indium metal (space group Im-3m, cubic), (110) face, 10.8 Å film
functional: PBE
mean nearest-neighbor separation: 3.228 angstrom
film thickness t from the outermost nuclear positions: 7.868 angstrom
shortest interatomic distance: 3.199 angstrom

NbWO4 (space group P21/c)
functional: LDA
density of states within about 0.4 eV of the Fermi energy: 0.933 states/eV per atom

MgCd2ZnCo2O6 (space group Cm)
functional: PBE
formation energy: -1.17 eV/atom

SnSi2Ge3 (space group Cm), neutral Sn interstitial, 36-atom cell
functional: r2SCAN
calculated largest E$_{g}$ near the Fermi energy: 0.370 eV
calculated occupied-unoccupied gap: 0.000 eV

SrRh2Ge2 (space group I4/mmm)
functional: r2SCAN
density of states within about 0.2 eV of the Fermi energy: 0.293 states/eV per atom

LiNbO3-type lithium metatantalate, (11-20) face, 10.3 Å film
functional: PBEsol
mean nearest-neighbor separation: 1.887 angstrom
film thickness t from the outermost nuclear positions: 9.649 angstrom

ordered Mg$_{0.5}$Cd$_{0.5}$Se (space group I-42d, tetragonal), (110) face, 8.5 Å film
functional: r2SCAN
remark: doubtful: it includes the strain energy of another functional's geometry
surface energy γ: 0.45 J m-2

HfSnS$_{4}$ (space group Imma, orthorhombic), (110) face, 5.1 Å film
functional: HSE06@PBE
calculated bandgap: 2.13 eV

CuPt-ordered GaAlAs2 (space group R3m), (11-20) surface, 8.1 Å film
functional: PBE+D3(BJ)
electron affinity χ: 4.05 eV

Bi3SbTe6 (space group Pm)
functional: HSE06@PBE
calculated bandgap: 0.46 eV

ScAlSi2O7 (space group C2)
functional: SevenNet-0 (machine-learned potential)
average volume per atom: 10.7 A^3/atom

tetragonal barium iron arsenide (space group I4/mmm, tetragonal), (100) face, 4.0 Å film
functional: PBE
remark: doubtful
electron affinity χ: 4.05 eV

TiSi (space group Fm-3m), (110) surface, 9.0 Å film
functional: PBE
WF: 4.48 eV

lithium iodide, (110) surface slab, about 11 Å thick, with Br for the outermost I
functional: PBEsol
E$_{vac}$ − E$_{VBM}$: 5.31 eV

InGaAl4N6 (space group No. 8)
functional: PBEsol
directionally averaged hole effective mass (harmonic mean): 0.747 mₑ
alloy formation enthalpy from the Cm parent compounds GaAl$_{2}$N$_{3}$ and InAl$_{2}$N$_{3}$: 0.679 meV/atom

CdZnSSe (space group P3m1, trigonal), (11-20) face, 8.2 Å film
functional: PBE
surface energy γ: 0.27 J m-2

PbSe, (110) film, about 9 Å thick
functional: HSE06@PBE
E$_{vac}$ − E$_{VBM}$: 5.10 eV

Ba3Zr2HfO9 (space group P-3m1), Sr substituting for Ba (site 2 of 2), 1 in 6
functional: HSE06@PBE
calculated occupied-unoccupied gap: 5.102 eV

CeSn$_{3}$ (space group Pm-3m, cubic)
functional: PBE
remark: doubtful
Fermi velocity averaged over the Fermi surface: 2.733 10⁵ m/s

TiRu$_{3}$O$_{8}$ (space group R-3, rhombohedral), neutral H interstitial, 24-atom cell
functional: LDA
density of states within about 0.4 eV of the Fermi energy: 0.612 states/eV per atom

zirconium monogermanide (space group Fm-3m, cubic), (001) face, 16.2 Å film
functional: PBEsol
density of states within about 0.2 eV of the Fermi energy: 0.211 states/eV per atom

Li$_{2}$TaSbO$_{6}$ (space group R3, rhombohedral), neutral Li self-interstitial, 40-atom cell, from the pure elements
functional: PW91
remark: doubtful: it includes the strain energy of another functional's geometry
E$_{f}$: -0.53 eV

Ga$_{3}$Al$_{2}$P$_{2}$As$_{3}$ (space group Imm2, orthorhombic)
functional: PBE
bulk modulus B$_{0}$: 69 GPa

PbB2GeO6 (space group R-3), Si substituting for B, 1 in 8
functional: PBEsol
length of lattice vector a: 4.825 angstrom
c-axis length: 17.10 angstrom
average nearest-neighbor distance at the 3-coordinate dopant site: 1.708 angstrom
per-atom volume change ΔV/V$_{0}$: 4.184 %

Na$_{2}$H$_{8}$AsPO$_{10}$ (space group Pm, monoclinic)
functional: SevenNet-0+D3(BJ) (machine-learned potential)
shear sound speed (polycrystalline): 2.560 km/s
elastic-constant Debye temperature T$_{D}$: 396.2 K

2H graphite (carbon), 2D form, 1 layer
functional: HSE06
remark: doubtful
WF: 4.30 eV
expt.: C (bilayer graphene, P63/mmc): work function 4.69 eV (few layers, 2 layers, 300 K, scanning Kelvin probe microscopy)

nickel diantimonide (space group Pnnm, orthorhombic), (010) face, 6.4 Å film
functional: r2SCAN
remark: doubtful: it includes the strain energy of another functional's geometry
surface energy γ: 0.91 J m-2

HfNbCN (space group P3m1, trigonal), substitutional H impurity at the N site, 1 in 9
functional: PBEsol
length of lattice vector a: 3.107 angstrom
c-axis length: 5.363 angstrom
average nearest-neighbor distance at the 6-coordinate dopant site: 2.284 angstrom
per-atom volume change ΔV/V$_{0}$: -0.050 %

w-indium mononitride, (10-10) face, 12.4 Å film
functional: MS2
E$_{vac}$ − E$_{VBM}$: 5.21 eV

WVO4 (space group Cmmm), N substituting for O (next to 2 V and 1 W), 1 in 16
functional: HSE06
remark: not the ground state
net magnetic moment of the simulation cell (spin only): 7.431 μ_B
maximum local spin moment: 1.442 μ_B

NbMo$_{5}$ (space group Cmmm, orthorhombic), (010) face, 6.7 Å film
functional: PBE
WF: 4.41 eV

In3Ga3AsP4Sb (space group Pm)
functional: HSE03
remark: doubtful: it includes the strain energy of another functional's geometry
alloy formation enthalpy from the Pm parent compounds In$_{3}$Ga$_{3}$As$_{5}$Sb and In$_{3}$Ga$_{3}$P$_{5}$Sb: 2.765 meV/atom